Q: What does DFT-PBEsol give for CsCl-type cobalt monoaluminide?
A: The maximum phonon frequency at Γ (simulation cell) is 399.9 cm-1, the Hill-averaged Poisson ratio is 0.237, the polycrystalline longitudinal elastic wave velocity vl is 7.526 km s⁻¹, the shear sound speed (polycrystalline) is 4.418 km s⁻¹ and the elastic Debye temperature θD is 650.9 K.
In experiments on it, the Debye temperature is 630 K (calorimetric, adiabatic low-temperature calorimetry).

Task: estimate the DFT-PBEsol result for tetragonal ordered Al₀.₅Ga₀.₅P [P4̄m2, No. 115].
Answer: maximum phonon frequency at Γ (simulation cell) 433.8 cm-1 and excess enthalpy over a mechanical mixture of F4̄3m AlP and F4̄3m GaP 4.214 meV/atom

Q: What does DFT-PBEsol give for zinc-blende aluminum monophosphide [F4̄3m, No. 216]?
A: The maximum phonon frequency at Γ (simulation cell) is 433.8 cm-1.

Task: estimate the DFT-PBE result for La4Sb3P [Pm-3m].
Answer: maximum phonon frequency at Γ (simulation cell) 146.2 cm-1 and excess enthalpy over a mechanical mixture of Fm3̄m LaP and Fm3̄m LaSb 62.92 meV/atom

Q: What does PET-OMAD-S (machine-learned potential) give for cubic ordered K₀.₇₅Li₁.₂₅S [P4̄3m, No. 215]?
A: The maximum phonon frequency at Γ (simulation cell) is 331.7 cm-1.

Q: What does DFT-PBEsol give for rock-salt potassium bromide?
A: The maximum phonon frequency at Γ (simulation cell) is 125.0 cm-1, the Hill-averaged Poisson ratio is 0.279, the polycrystalline longitudinal elastic wave velocity vl is 3.087 km s⁻¹, the shear sound speed (polycrystalline) is 1.709 km s⁻¹ and the elastic Debye temperature θD is 173.7 K.
Experiment gives it a Poisson's ratio of 0.275 (rock salt, 300 K, Hill average of single-crystal constants, ultrasonic pulse), a longitudinal speed of sound of 3.08 km/s (at 298 K), a transverse speed of sound of 1.695 km/s (isotropic speed) and a Debye temperature of 177 K (representative value).

Task: estimate the DFT-PBEsol result for B1 hafnium(III) nitride.
Answer: maximum phonon frequency at Γ (simulation cell) 519.2 cm-1, Hill-averaged Poisson ratio 0.253, polycrystalline longitudinal elastic wave velocity vl 6.098 km s⁻¹, shear sound speed (polycrystalline) 3.506 km s⁻¹ and elastic Debye temperature θD 516.4 K
As measured, it has a Poisson's ratio of 0.28 (sound velocity) and a Debye temperature of 421 K (B1, calorimetric, computed per mole of metal atoms only, low-temperature specific heat).

Task: estimate the DFT-PBEsol result for tetragonal magnesium silver palladium antimonide Mg₂AgPdSb₂ [P4̄m2, No. 115].
Answer: maximum phonon frequency at Γ (simulation cell) 228.9 cm-1 and excess enthalpy over a mechanical mixture of F4̄3m MgPdSb and F4̄3m MgAgSb -14.47 meV/atom

Task: estimate the DFT-PBEsol result for orthorhombic AlBN₂ [Pmc2₁, No. 26].
Answer: maximum phonon frequency at Γ (simulation cell) 1007 cm-1 and excess enthalpy over a mechanical mixture of P63mc AlN and P63mc BN 244.4 meV/atom

Task: estimate the DFT-PBEsol result for CsCl-type ScCu.
Answer: maximum phonon frequency at Γ (simulation cell) 241.5 cm-1, Hill-averaged Poisson ratio 0.307, polycrystalline longitudinal elastic wave velocity vl 5.357 km s⁻¹, shear sound speed (polycrystalline) 2.827 km s⁻¹ and elastic Debye temperature θD 369.0 K

Q: What does PET-OMAD-S (machine-learned potential) give for orthorhombic Pb₃GeO₈ [Immm, No. 71]?
A: The maximum phonon frequency at Γ (simulation cell) is 660.8 cm-1 and the excess enthalpy over a mechanical mixture of P42/mnm PbO₂ and P42/mnm GeO₂ is 56.23 meV/atom.

Q: What does DFT-PBEsol give for face-centered cubic elemental rhodium?
A: The maximum phonon frequency at Γ (simulation cell) is 237.9 cm-1, the Hill-averaged Poisson ratio is 0.255, the polycrystalline longitudinal elastic wave velocity vl is 6.479 km s⁻¹, the shear sound speed (polycrystalline) is 3.717 km s⁻¹ and the elastic Debye temperature θD is 515.8 K.
As measured, it has a Poisson's ratio of 0.26 (fcc, 293 K), a longitudinal speed of sound of 6190 m/s (fcc, 293 K), a transverse speed of sound of 3470 m/s, or 3.47 km/s and a Debye temperature of 480 K (compiled low-temperature limit).